Calculated properties

Crystal & Symmetry & System & experimental value & Functional & Volume [Å³ per atom] \\
\hline
ilmenite-type calcium stannate & - & - & volume = 13.29 Å³/atom (diffraction) & PBEsol & 13.3 \\
ScSb3Ga4O12 & P2 & - & - & PBEsol & 12.9 \\
Al3BP3Sb & Pmm2 & - & - & PBEsol & 19.8 \\
beta-tin & - & (100) in-plane biaxial strain of +1.2% & unstrained Sn (I41/amd): volume = 27.06 Å³/atom (298 K, diffraction) & r²SCAN+D3(BJ)-ATM & 27.4 \\
MgPtPd$_{2}$ & P4/mmm & (001) in-plane biaxial strain of -2% & - & LDA & 14.4 \\
Sr3Ta2O8 & R-3m & - & - & r2SCAN & 15.7 \\
CaNiAsN & P4/nmm & - & - & PET-OMat-S (machine-learned potential) & 15.2 \\
MgTlF$_{3}$ fluoroperovskite & - & under 8 GPa pressure & - & PBEsol & 12.4 \\
Gd5ScTeO12 & P1, triclinic & - & - & r2SCAN & 13.8 \\
nickel disulfide & Pnnm & - & NiS2 (Pa-3): volume = 15.33 Å³/atom (diffraction) & PBEsol & 14.4 \\
BaGaAl & P4/nmm & - & - & PBEsol & 26.7 \\
ordered Cd$_{0.75}$Hg$_{0.25}$S$_{0.25}$Te$_{0.75}$ & Pm & under 3 GPa pressure & - & Stillinger-Weber (force field) & 29.6 \\